DFT results

compound  space group  case  functional  remark  result  observed
CuO6V2  P-1, No. 2  (110) slab, 9.6 Å thick film  GGA-PBEsol  -  calculated band-gap energy 0.38 eV  -
La4PdRh  P4/mcc, No. 124  (101) slab, 4.7 Å thick film  r²SCAN  -  surface energy σ 0.71 J/m^2  -
In2Ga3P5  I-4m2  -  HSE  -  atomic volume 22.4 Å³ per atom  -
As2In3P  P-3m1, No. 164  (10-10) slab, 6.8 Å thick film  HSE  -  calculated band-gap energy 0.00 eV  bulk As2In3P (alloy, F-43m): band gap = 0.7 eV (0 K, transmission edge and photoluminescence)
CuLaRuY  F-43m, No. 216  (110) slab, 12.2 Å thick film  vdW-DF3-opt1  doubtful: it includes the strain energy of another functional's geometry  surface energy σ 1.15 J/m^2  -
Ir2LaTi2  I4/mmm, No. 139  neutral interstitial Ti (Ti_i), 25-atom host supercell  HISS  -  D(E) averaged from about 0.4 eV below to about 0.4 eV above E_F 0.590 states/eV per atom  -
HNa2PZn  P2_1/m, No. 11  (100) slab, 17.9 Å thick film  PET-OMat-S (machine-learned potential)  -  surface energy σ 0.22 J/m^2  -
Ag2BaSe2SiTe2  C2, No. 5  neutral missing Si atom (v_Si), 32-atom host supercell  MN12-SX  -  calculated largest gap near E_F 1.468 eV; calculated occupied-unoccupied gap 1.468 eV  -